Computed values

Task: estimate the DFT-HSE06 result for AlNaO2 in No. 122.
Answer: calculated smallest direct gap 6.07 eV

Q: What does DFT-r2SCAN give for AgF6FeLi in No. 15?
A: The calculated smallest direct gap is 0.72 eV.

Task: estimate the DFT-HSE06 result for B2CdO4 in No. 14.
Answer: calculated smallest direct gap 5.10 eV and density ρ 4.35 g/cm3

Q: What does DFT-HSE06 give for Cu2Li4S3 in No. 69?
A: The calculated smallest direct gap is 2.64 eV.

Q: What does r2SCANh give for half-Heusler CaLiP?
A: The calculated smallest direct gap is 3.01 eV and the density ρ is 1.90 g/cm3.

Task: estimate the DFT-HSE06 result for AlF6LiNa2 in No. 14.
Answer: calculated smallest direct gap 9.93 eV

Task: estimate the DFT-HSE06 result for IOPr in No. 129 (remark: 4f levels left out).
Answer: calculated smallest direct gap 4.70 eV

When Li2PdO3 (C2/m) is measured, the band gap is 2.29 eV (UV-vis diffuse reflectance).
Task: estimate the DFT-HSE06 result for Li2PdO3 in C2/m.
Answer: calculated smallest direct gap 3.40 eV

Task: estimate the DFT-HSE06 result for F8HgLu2 in No. 12.
Answer: calculated smallest direct gap 5.37 eV

Q: What does DFT-HSE06 give for BF4Rb in No. 216?
A: The calculated smallest direct gap is 9.34 eV.

Task: estimate the r2SCAN+rVV10 result for Bi2F17Na2V3 in No. 2.
Answer: calculated smallest direct gap 0.70 eV

Task: estimate the DFT-HSE06 result for Rb2BeF4 in Pnma.
Answer: calculated smallest direct gap 9.34 eV

When La4O4Se3 (Amm2) is measured, the band gap is 1.89 eV (diffuse reflectance).
Q: What does r2SCAN+rVV10 give for La4O4Se3 in Amm2 (no spin)?
A: The calculated smallest direct gap is 1.78 eV.

Q: What does DFT-HSE06 give for Cl4H2Zn3 in No. 84?
A: The calculated smallest direct gap is 4.88 eV.

Q: What does DFT-HSE06 give for AsMn2RbS in No. 107?
A: The calculated smallest direct gap is 1.79 eV.

Q: What does DFT-HSE06 give for AgAsO6Te in No. 74?
A: The calculated smallest direct gap is 0.87 eV.

Q: What does vdW-DF-cx give for BiCaI6Na in No. 149?
A: The calculated smallest direct gap is 2.66 eV.

Q: What does PBE0 give for Ba5Pb11F32 in Pm?
A: The calculated smallest direct gap is 6.73 eV, the density ρ is 7.18 g/cm3 and the decomposition energy (negative if stable) is 22 meV atom⁻¹.

Task: estimate the DFT-HSE06 result for Cl2O7Pr2Ta2 in No. 12 (remark: 4f levels left out).
Answer: calculated smallest direct gap 4.78 eV

Q: What does DFT-HSE06 give for Ge2InRbTe6 in No. 1?
A: The calculated smallest direct gap is 1.69 eV.

In the lab, PbCO3 (Pnma) shows a band gap of 4.4 eV.
Task: estimate the DFT-HSE06 result for PbCO3 in P213.
Answer: calculated smallest direct gap 4.95 eV

Q: What does DFT-HSE06 give for Cl2HIO2 in No. 4?
A: The calculated smallest direct gap is 2.24 eV.

Task: estimate the DFT-r2SCAN result for N4Ti3 in No. 12.
Answer: calculated smallest direct gap 0.68 eV

Q: What does DFT-HSE06 give for Li3AlH6 in Pnn2?
A: The calculated smallest direct gap is 5.13 eV.